DFT results

At the HSE06 level, AlCuSi2P4 in No. 31 shows a calculated direct gap Eg^dir of 1.33 eV. At the HSE06 level, CdHgSi2As4 in No. 7 shows a calculated direct gap Eg^dir of 1.09 eV. At the HSE06 level, Rb2SnF4 in Pnma shows a calculated direct gap Eg^dir of 2.91 eV and a calculated E_gap with SO coupling of 2.87 eV. According to HSE06, Mo6LiNa3Se8 in No. 2 has a calculated direct gap Eg^dir of 1.97 eV and a calculated E_gap with SO coupling of 1.77 eV. At the HSE06 level, InAs2O6 in R3c shows a calculated direct gap Eg^dir of 3.72 eV, a calculated E_gap with SO coupling of 3.62 eV, a crystal density of 4.48 g/cm³ and an energy above the lowest-energy combination of other phases of 89 meV per atom. According to HSE06, Ca3SiO in No. 62 has a calculated direct gap Eg^dir of 0.64 eV, a crystal density of 2.62 g/cm³ and an energy above the lowest-energy combination of other phases of -17 meV per atom. Experimentally, it has a band gap of 0.87 eV (powder, diffuse reflectance). At the HSE06 level, Fe3Mn8H22 in No. 215 shows a calculated direct gap Eg^dir of 2.22 eV. At the HSE06 level, Bi3Sr2O6 in No. 38 shows a calculated direct gap Eg^dir of 1.87 eV, a calculated E_gap with SO coupling of 1.77 eV, a crystal density of 7.25 g/cm³ and an energy above the lowest-energy combination of other phases of 24 meV per atom. According to HSE06, GaIn4As5 in No. 44 has a calculated direct gap Eg^dir of 0.51 eV and a calculated E_gap with SO coupling of 0.41 eV. Experimentally, In0.8Ga0.2As (alloy, zinc blende, F-43m) has a band gap of 0.51 eV (film, 300 K, photoluminescence) and a band gap of 0.52 eV (film, 300 K, photoluminescence). At the HSE06 level, MgCdS2 in Pna21 shows a calculated direct gap Eg^dir of 3.32 eV, a calculated E_gap with SO coupling of 3.29 eV, a crystal density of 3.47 g/cm³ and an energy above the lowest-energy combination of other phases of 7 meV per atom. At the HSE06 level, TlAg3Al4O12 in Im-3 shows a calculated direct gap Eg^dir of 2.45 eV. According to HSE06, Cu2BiSbS4 in No. 11 has a calculated direct gap Eg^dir of 1.61 eV.